At the r²SCAN level, half-Heusler LiCdSb shows a net magnetic moment μ of 0.00 μB per atom.

According to G0W0 with spin-orbit coupling, tetragonal LiScSe2 (I41/amd, no. 141) has a calculated band gap of 2.21 eV.

According to r²SCAN, orthorhombic CsLuMgS3 (Cmcm, no. 63) has an enthalpy of formation of -1.93 eV atom⁻¹.

At the r²SCAN level, rhombohedral Li8HfO6 (R-3, no. 148) shows a net magnetic moment μ of 0.00 μB per atom.

At the r²SCAN, harmonic level, tetragonal Lu2IrH2 (I4/mmm, no. 139) shows a softest optical mode frequency at the Γ point (r2SCAN, negative for an unstable mode) of 102 cm^-1, a largest vibrational wavenumber at the Brillouin-zone centre (r2SCAN, LO shift omitted) of 1199 cm^-1, a lowest r2SCAN vibrational frequency among modes that double the unit cell (negative for an imaginary mode) of 63 cm^-1, a r2SCAN most negative phonon frequency (0 if no imaginary modes) of 0 cm^-1, a maximum phonon wavenumber at the r2SCAN level of 1207 cm^-1 and a mean vibrational frequency from the r²SCAN functional of 512 cm^-1.

At the r²SCAN level, orthorhombic RuRhSb2 (Pmc21, no. 26) shows an enthalpy of formation of -0.38 eV atom⁻¹.

At the HSE06 level, monoclinic Rb2K(TeO3)F (Cm, no. 8) shows a calculated minimum direct band gap of 5.26 eV.

At the DD-r²SCANH with spin-orbit coupling level, SnSeS (P21/m) shows a calculated band gap of 1.81 eV. Experimentally, SnSeS (alloy, P-3m1) has a band gap of 1.59 eV (nanostructure, diffuse reflectance).

According to r²SCAN, tetragonal Na2HgO2 (I4/mmm, no. 139) has a static k value of 6.4.

According to r²SCAN, of the electrons alone, orthorhombic RbKSe3 (Cmc21, no. 36) has an optical birefringence of 0.760 and a refractive index n of 2.298.

According to rev-vdW-DF2, rhombohedral Ti2AsTe2 (R-3m, no. 166) has a ρ of 6.23 g/cm^3, a signed distance to the hull of all other phases (positive above) of -8 meV atom⁻¹ and a N(EF) of 0.51 per eV per atom.

At the r²SCAN+rVV10 level, cubic Lu4PtTe4 (P-43m, no. 215) shows an enthalpy of formation of -1.16 eV atom⁻¹.

According to r²SCAN, RbNaCuI3 (Cmcm) has a high-frequency dielectric constant ε∞ of 3.64.

At the r²SCAN, from the Fermi surface level, monoclinic Y6RuGa (P21/m, no. 11) shows a mean intraband plasma frequency of 1.44 eV.

At the r²SCAN level, hexagonal Al4SiC4 shows a ρ of 3.03 g/cm^3, a signed distance to the hull of all other phases (positive above) of 51 meV atom⁻¹ and a cohesive energy Ec of 5.69 eV atom⁻¹. Experiment gives it a density of 3.03 g/cm³ (hexagonal).

According to HSE06, monoclinic TlI3 (thallous triiodide) (C2/m, no. 12) has a calculated minimum direct band gap of 1.61 eV.

At the r²SCAN, of the electrons alone, at long wavelengths level, CdZn(SeCN)4 (P1) shows a refractive index n of 1.761 and an optical birefringence of 0.282.

At the r²SCAN level, orthorhombic CaPdSn (Pnma, no. 62) shows a calculated band gap of 0.00 eV.

According to LDA, monoclinic NaNb2S4 (P2/m, no. 10) has a net magnetic moment μ of 0.00 μB per atom.

According to r²SCAN+rVV10, orthorhombic ZnAl2GeN4 (Cmc21, no. 36) has an enthalpy of formation of -1.02 eV atom⁻¹.

At the PBE level, rhombohedral ordered InSe0.5S0.5 (R-3m, no. 166) shows a ρ of 5.77 g/cm^3, a signed distance to the hull of all other phases (positive above) of 114 meV atom⁻¹, a cohesive energy Ec of 2.99 eV atom⁻¹ and a N(EF) of 0.54 per eV per atom.

According to r²SCAN, tetragonal LiAg2 (I4/mmm, no. 139) has an average volume per atom of 16.4 Å3/atom.

According to r²SCAN, tetragonal Ra3Au2 (P4/mbm, no. 127) has an average volume per atom of 40.7 Å3/atom.

At the r²SCAN level, paolovite (Pd2Sn) shows an enthalpy of formation of -0.52 eV atom⁻¹.